DFT results

Compound  Symmetry  Case  Theory  Remark  Result  measured
InGaSe₂  -  nanosheet  GGA-PBEsol  doubtful  electron affinity 4.21 eV  -
trigonal HfTiNb₂C₂N₂  P3m1  -1% uniaxial deformation along [112̄0]  MS2  -  mean density of states in a window of roughly ±0.2 eV centred on EF 0.226 states/eV per atom  -
CuAu-ordered InGaSb₂  -  -  GGA-PBE  doubtful: the k-mesh, or the interpolation on it, may be too coarse  θD^el 188.5 K  -
D022-TiGa₃  I4/mmm  -  WC  -  mean density of states in a window of roughly ±0.2 eV centred on EF 0.373 states/eV per atom; avg. Fermi velocity vF 5.422 10⁵ m/s  -
MgZn3O4  Cm  +1.5% biaxial strain in the (001) plane  GGA-PBEsol  -  harmonic average of the effective mass of holes over crystal directions 0.596 mₑ  -
Bi₂GaSbTe₆  -  nanosheet, at the lattice parameters of Bi₂InSbTe₆  HSE  -  electron affinity 4.33 eV  -
cubic Sr₂TiBiO₆  Fm3̄m  -  GGA-PBEsol  -  density 6.329 g/cc; mean nearest-neighbor separation 2.156 angstrom; length of lattice vector a 8.214 angstrom; ⟨dNN⟩ (Ti site, 6-fold coordination) 1.939 angstrom  -
hexagonal EuCo₃Al₂  P6/mmm  -  PBE+U  -  volume 15.6 A^3/atom  -
antiperovskite CdCNi₃  -  -  MACE-MPA-0 (machine-learned potential)  -  volume 11.5 A^3/atom  -
monoclinic SnSiGe  Cm  ε_biax = +1.6% in the (100) plane  GGA-PBE  -  length of lattice vector a 13.85 angstrom; unit-cell edge length b 4.273 angstrom; length of lattice vector c 6.068 angstrom; density 4.502 g/cc; mean nearest-neighbor separation 2.514 angstrom; shortest bond length from Ge to its first coordination sphere 2.438 angstrom  -
monoclinic SiO₂  Cc  -4.5% uniaxial deformation along [100], cell otherwise fixed  HSE06@PBE  -  calculated direct band gap 7.499 eV  unstrained SiO2 (P42/mnm): optical gap 8.75 eV (single crystal, 290 K, optical absorption threshold)
monoclinic Ta₂PdCoSi₄  Pm  external pressure of 3 GPa  r²SCAN  -  volume 14.0 A^3/atom  -
orthorhombic In₂ZnGe  Cmcm  -  GGA-PBE  doubtful  volume 23.2 A^3/atom  -
TiVFe2  P4/mmm  +1.2% uniaxial strain along [001]  GGA-PBEsol  -  length of lattice vector a 2.853 angstrom; length of lattice vector c 5.859 angstrom; density 7.327 g/cc; mean nearest-neighbor separation 2.475 angstrom; shortest bond length from Ti to its first coordination sphere 2.532 angstrom; longest Ti–X distance (X = first-shell neighbor) 2.532 angstrom  -
LiF  Fm-3m  -1% uniaxial strain along [001]  GGA-PBEsol  -  strain energy per atom 0.282 meV/atom; applied uniaxial stress (σ > 0 for tension) -1.122 GPa  -
Cd2SSe  R-3m  -  GGA-PBEsol  -  c13 58.08 GPa; c33 117.2 GPa; c44 38.44 GPa; Voigt-Reuss-Hill Poisson ratio ν_VRH 0.311; longitudinal sound speed in the polycrystalline material 4.301 km/s; S-wave velocity of the polycrystalline material 2.253 km/s  -